Simulation summary

Mn2AlB2 MAB phase (Cmmm) (+1% uniaxial strain along [001]) was studied in HSE06, where its density of electronic states g(E) within roughly 0.2 eV on either side of the Fermi level equals 0.103 states/eV per atom, its DOS spin polarization near E_F equals 99.16 %, its highest spin moment of any atom equals 0.628 μB, its elastic strain energy equals 1.537 meV per atom and its stress along the uniaxial loading direction (positive for tension) equals 5.510 GPa. Experiment gives unstrained Mn2AlB2 (Cmmm) an ordered moment of 0.71 μB (for Mn, at 1.6 K, by neutron diffraction). Within r2SCAN, NbMo3Co3 (P-6m2) (-2.25% uniaxial strain along [11-20], other dimensions held) is found to have a density of electronic states g(E) within roughly 0.2 eV on either side of the Fermi level of 0.875 states/eV per atom, an elastic strain energy of 9.830 meV per atom and a stress along the uniaxial loading direction (positive for tension) of -11.04 GPa. Within rev-vdW-DF2, ordered Zr0.5Ti0.5Se2 (P2/m) is found to have a density of electronic states g(E) within roughly 0.2 eV on either side of the Fermi level of 0.224 states/eV per atom. Within LDA, MoNiAg2Al6 (Amm2) (-3% [100] uniaxial strain) is found to have a density of electronic states g(E) within roughly 0.2 eV on either side of the Fermi level of 0.367 states/eV per atom. Within r2SCAN, titanium (Cccm) is found to have a density of electronic states g(E) within roughly 0.2 eV on either side of the Fermi level of 1.939 states/eV per atom. Sc4RhCu2In (R-3m) (at 4 GPa) was studied in PBEsol, where its density of electronic states g(E) within roughly 0.2 eV on either side of the Fermi level equals 0.648 states/eV per atom. FePt5 (P4/mmm) was studied in TM, where its density of electronic states g(E) within roughly 0.2 eV on either side of the Fermi level equals 1.227 states/eV per atom, its DOS spin polarization near E_F equals 2.22 % and its highest spin moment of any atom equals 3.027 μB. Within GFN1-xTB (tight binding), NbMoS4 (P2/m) is found to have a density of electronic states g(E) within roughly 0.2 eV on either side of the Fermi level of 0.791 states/eV per atom. Within OFR2, tantalum diselenide (R-3m) ((0001) in-plane biaxial strain of +1.6%) is found to have a density of electronic states g(E) within roughly 0.2 eV on either side of the Fermi level of 0.614 states/eV per atom and an average v_F of 4.439 10⁵ m/s. In2BiS (R-3m) was studied in HSEsol, where its density of electronic states g(E) within roughly 0.2 eV on either side of the Fermi level equals 0.346 states/eV per atom. Hf3Sn (Pm-3n) was studied in HSE06, where its density of electronic states g(E) within roughly 0.2 eV on either side of the Fermi level equals 1.013 states/eV per atom. Within LDA, Ti5IrGa2 (I4/mmm) is found to have a density of electronic states g(E) within roughly 0.2 eV on either side of the Fermi level of 0.702 states/eV per atom. Within mBEEF, CaLi (Pm-3m) is found to have a density of electronic states g(E) within roughly 0.2 eV on either side of the Fermi level of 0.922 states/eV per atom and an average v_F of 5.445 10⁵ m/s. Fe4PtNi3 (C2/m) was studied in WC, where its density of electronic states g(E) within roughly 0.2 eV on either side of the Fermi level equals 0.611 states/eV per atom, its DOS spin polarization near E_F equals -44.08 % and its highest spin moment of any atom equals 2.675 μB. Within r²SCAN+rVV10, 2H-niobium disulfide (P6_3/mmc) (-2% [11-20] uniaxial strain) is found to have a density of electronic states g(E) within roughly 0.2 eV on either side of the Fermi level of 0.848 states/eV per atom. Fe5Pt2PdNi2 (P4/mmm) (+2.4% biaxial strain in the (100) plane) was studied in PBEsol, where its density of electronic states g(E) within roughly 0.2 eV on either side of the Fermi level equals 0.733 states/eV per atom, its DOS spin polarization near E_F equals -50.98 %, its highest spin moment of any atom equals 2.809 μB and its average in-plane stress (tensile positive) equals 9.675 GPa.